[PBEsol] monoclinic ordered Sn0.5Ge0.5S (space group Pm): lowest optical phonon at the zone centre (negative if imaginary) = 37.49 cm⁻¹
[PET-OMAD-S+D3(BJ) (machine-learned potential)] tetragonal ordered Mg0.25Cd0.5Zn0.25Te (space group I-4): lowest optical phonon at the zone centre (negative if imaginary) = 36.52 cm⁻¹
[PBE] SrCu2O2 (space group I41/amd), +1% biaxial strain in the (110) plane: energy relative to the unstrained cell = 1.123 meV/atom, mean in-plane stress, positive in tension = 1.274 GPa
[LDA] MgCdTe2 (space group P3m1): hole mass (harmonic mean over directions) = 0.274 m_e
[PBE+U] cubic ferric fluoride (space group Pm-3m), +0.8% biaxial strain in the (001) plane: magnetic moment = 1.25 μB per atom
[PBE+D3(BJ)] cinnabar-type HgSe (space group P3221), +1% biaxial strain in the (0001) plane: volume = 26.2 Å³ per atom; vs measured: unstrained HgSe (F-43m): volume 28.15 Å³/atom (diffraction)
[PBEsol] monoclinic SnWO5 (space group Pm), +1.2% uniaxial strain along [001]: longest distance from O to its first shell of neighbours = 2.159 Å, mean transverse strain = -0.127 %
[PBEsol] ordered Mg0.5Cd0.5Br2, freestanding sheet: formation energy = -1.32 eV per atom
[mBJ] tetragonal MgYLuO4 (space group I4mm): calculated smallest direct gap = 5.049 eV
[PBEsol+D4] hexagonal trisodium arsenide (space group P63/mmc): calculated smallest direct gap = 0.155 eV
[r2SCAN] TlScSe2 (space group R-3m): calculated smallest direct gap = 1.425 eV
[MEAM (force field)] orthorhombic Mn2Fe3 (space group Fmmm): bulk modulus = 158 GPa; vs measured: Mn2Fe3 (alloy, Fm-3m): bulk modulus 123 GPa (293 K, ultrasonic pulse-echo overlap)
[PBEsol] monoclinic ordered Sc0.875Al0.125N (space group C2/m), +1% uniaxial strain along [010]: lattice constant a = 13.62 Å, lattice constant b = 3.158 Å, lattice constant c = 10.35 Å, density = 4.326 g/cm³, mean distance to the nearest neighbour = 2.187 Å, shortest distance from N to its first shell of neighbours = 2.155 Å
[PBE] Hf2VSe6, freestanding sheet, -1% biaxial strain in its plane: mean distance to the nearest neighbour = 2.597 Å, height between the outermost atoms = 3.256 Å, shortest distance from V to its first shell of neighbours = 2.552 Å, longest distance from V to its first shell of neighbours = 2.560 Å
[SCAN] cubic ZrCu2Ag (space group Fm-3m): formation energy = -0.12 eV per atom
[PBE+D3(BJ)] tetragonal tungsten(VI) sulfide (space group P4/nmm), at 1.5 GPa: lattice constant a = 6.280 Å, lattice constant c = 5.451 Å, density = 4.326 g/cm³, mean distance to the nearest neighbour = 2.210 Å, shortest distance from W to its first shell of neighbours = 2.121 Å, longest distance from W to its first shell of neighbours = 2.299 Å
[HSE06] HfSeTe, freestanding sheet: calculated smallest direct gap = 0.273 eV
[PBEsol] hexagonal ordered Hf0.5Zr0.5N (space group P-6m2), -2.25% uniaxial strain along [1-100]: lattice constant a = 3.094 Å, lattice constant c = 5.436 Å, density = 10.82 g/cm³, mean distance to the nearest neighbour = 2.226 Å, shortest distance from N to its first shell of neighbours = 2.218 Å, longest distance from N to its first shell of neighbours = 2.279 Å
[PBEsol] monoclinic Al2GeSiO7 (space group Cm) (remark: doubtful): hole mass (harmonic mean over directions) = 1.855 m_e
[PBE+U] orthorhombic SrPb2Cr3O9 (space group Fmm2): volume = 12.0 Å³ per atom
[PBEsol] orthorhombic ordered Si2.5Ge0.5C2 (space group Imm2), -0.75% biaxial strain in the (001) plane: density of states within about 0.2 eV of the Fermi level = 0.098 states/eV per atom, energy relative to the unstrained cell = 1.694 meV/atom, mean in-plane stress, positive in tension = -2.619 GPa
[PW91] rhombohedral ordered Sc0.5Al0.5N (space group R3m) (remark: doubtful): hole mass (harmonic mean over directions) = 2.276 m_e
[LDA] monoclinic ordered W0.25Mo0.75S0.25Te1.75 (space group Pm), +4.5% shear strain between [010] and [001]: density of states within about 0.4 eV of the Fermi level = 0.349 states/eV per atom
[PW91] FeGe2 (space group Fmmm) (remark: doubtful: the run may have ended in a false, metastable or unconverged electronic or spin state): density of states within about 0.4 eV of the Fermi level = 0.455 states/eV per atom, largest spin moment on one atom = 1.298 μB; vs measured: FeGe2 (tetragonal Al2Cu type, I4/mcm): ordered moment 1.2 μB (for Fe)